DFT results

Within DFT-PBEsol, 4H-SiC in P6$_{3}$mc is found to have a theoretical VBM–CBM gap of 2.11 eV. Experiment gives it a band gap of 3.2 eV (4H, scanning tunnelling spectroscopy).
Within DFT-PBEsol, rhombohedral Ga$_{5}$AlN$_{6}$ in R3 is found to have a theoretical VBM–CBM gap of 2.26 eV.
orthorhombic ZnGeN$_{2}$ in Pna2$_{1}$ ((001) biaxial strain, ε = +1%) was studied in HSE06@PBE, where its theoretical VBM–CBM gap equals 2.93 eV. In the lab, unstrained ZnGeN2 (orthorhombic, Pna21) shows a band gap of 3.3 eV.
Within PBE0, tetragonal Ba$_{2}$TiSnO$_{6}$ in P4/mmm is found to have a theoretical VBM–CBM gap of 3.98 eV.
monoclinic BiSb$_{3}$SeTe$_{5}$ in Cm ((001) biaxial strain, ε = -2%) was studied in HSE03, where its theoretical VBM–CBM gap equals 0.42 eV.
Within HSE06@PBE, monoclinic Ag$_{6}$STeI$_{2}$ in C2 is found to have a theoretical VBM–CBM gap of 1.28 eV.
trigonal Mg$_{2}$ZnO$_{3}$ in P$\bar{3}$m1 ((0001) biaxial strain, ε = +2%) was studied in DFT-PBEsol, where its theoretical VBM–CBM gap equals 2.17 eV.
Within non-SCC DFTB+LJ (tight binding), a sheet of MoS2 (+3% uniaxial strain along a shortest lattice vector, other dimensions held) is found to have a theoretical VBM–CBM gap of 0.93 eV.
orthorhombic InAl$_{3}$Sb$_{4}$ in Pmm2 was studied in hybrid DFT (HSE06), where its theoretical VBM–CBM gap equals 1.45 eV.
Within DFT-PBEsol, tetragonal ThCu$_{4}$Al$_{8}$ in I4/mmm is found to have a theoretical VBM–CBM gap of 0.00 eV.
monoclinic Mn$_{5}$C$_{2}$ in C2/c ((001) biaxial strain, ε = +3%) was studied in DFT-PBE, where its theoretical VBM–CBM gap equals 0.00 eV.
Within PBE0, cubic SrTiO$_{3}$ in Pm$\bar{3}$m (pressure: 2 GPa) is found to have a theoretical VBM–CBM gap of 4.09 eV. In experiments on SrTiO3 (Pm-3m) at ambient pressure, the band gap is 3.22 eV (ellipsometry).
Within DFT-PBE, a sheet of GeBiSbTe4 is found to have a theoretical VBM–CBM gap of 0.88 eV.
monoclinic VTi$_{2}$ZrN$_{4}$ in P2/m (+2% (010) biaxial strain, out-of-plane dimension fixed) was studied in DFT-PBEsol, where its theoretical VBM–CBM gap equals 0.00 eV.
trigonal BeCd$_{3}$O$_{4}$ in P3m1 was studied in HSE06@PBE, where its theoretical VBM–CBM gap equals 1.46 eV.
Cu2Ga2SSe3 in C2 was studied in DFT-PBEsol, where its theoretical VBM–CBM gap equals 0.30 eV. Experimentally, CuGaS0.5Se1.5 (alloy, I-42d) has an optical gap of 1.67 eV (absorption).
monoclinic W$_{4}$S$_{5}$Se$_{3}$ in Pm (Pm-type order, 55% pairs of dissimilar atoms) was studied in hybrid DFT (HSE06), where its theoretical VBM–CBM gap equals 1.37 eV.
Within HSE06@PBE, a freestanding sheet of GeS is found to have a theoretical VBM–CBM gap of 1.87 eV.
orthorhombic Al$_{4}$P$_{2}$AsSb in Pmm2 was studied in HSE06@PBE, where its theoretical VBM–CBM gap equals 1.19 eV.
Within DFT (LDA), rhombohedral PbSi$_{3}$C$_{2}$Ge$_{2}$ in R3m is found to have a theoretical VBM–CBM gap of 0.00 eV.
monoclinic Cu$_{2}$In$_{2}$S$_{3}$Se in C2 (+0.5% [010] uniaxial strain) was studied in r2SCANh+D4, where its theoretical VBM–CBM gap equals 0.93 eV. Experimentally, CuInS1.5Se0.5 (alloy, I-42d) has a band gap of 1.3 eV (film, spray pyrolysis).
Within DFT-PBEsol, orthorhombic Ba$_{3}$Ti$_{2}$ZrO$_{9}$ in Cmmm is found to have a theoretical VBM–CBM gap of 2.05 eV.
layered LiNiO$_{2}$ was studied in HSE03, where its theoretical VBM–CBM gap equals 0.00 eV. Experimentally, it has a band gap of 0.4 eV (powder).
W2SeTe3 in P3m1 (P3m1 order with 7% unlike pairs) was studied in DFT (LDA), where its theoretical VBM–CBM gap equals 0.69 eV.